DFT results

According to PBE, orthorhombic BaSnTi2O6 (Amm2, no. 38) has an atomic volume of 13 A^3/atom.

At the MS2 level, monoclinic Ge8Si7C (Cm, no. 8) (at p = 6 GPa) shows an atomic volume of 19 A^3/atom.

According to PET-OMat-S (machine-learned potential), spinel MnIn2O4 ((001) biaxial strain, ε = +0.75%) has an atomic volume of 14 A^3/atom.

At the SevenNet-l3i5 (machine-learned potential) level, K2NiF4-type Sr2ZrO4 (+0.5% [110] uniaxial strain) shows an atomic volume of 16 A^3/atom.

According to PBE, trigonal GeNbCSn (P3m1, no. 156) has an atomic volume of 19 A^3/atom.

According to PBE+U, LiGeVO4 (Cmcm) has an atomic volume of 11 A^3/atom.

At the PBEsol level, CuNi4FeS8 (F-43m) shows an atomic volume of 15 A^3/atom.

According to MACE-MPA-0 (machine-learned potential), rhombohedral Mg2TiSiO6 (R3, no. 146) (-1.2% [0001] uniaxial strain) has an atomic volume of 10 A^3/atom.

Experimentally, TiB (Pnma) has a volume of 10.67 Å³/atom (diffraction). According to PET-OMat-S (machine-learned potential), FeB-type TiB has an atomic volume of 11 A^3/atom.

At the LAK level, monoclinic Pb3Ti2SnO9 (Pm, no. 6) ((001) biaxial strain, ε = +2.25%) shows an atomic volume of 14 A^3/atom.

At the PBEsol level, In2AlN3 (P3m1) shows an atomic volume of 14 A^3/atom.

According to MACE-MPA-0 (machine-learned potential), tetragonal BaCaRu2O6 (P4/mmm, no. 123) has an atomic volume of 13 A^3/atom.